Calculated properties

formula	space group	experimental value	method	result
YGa	No. 63	a = 4.302, b = 10.86, c = 4.073 Å (on the paper's own axes)	PBE	lattice constant a 4.342 Å; lattice constant b 10.915 Å; lattice constant c 4.071 Å
C15 ZrFe₂	No. 227	formation enthalpy = -75 kJ/mol	r2SCAN+D3	formation energy -0.21 eV per atom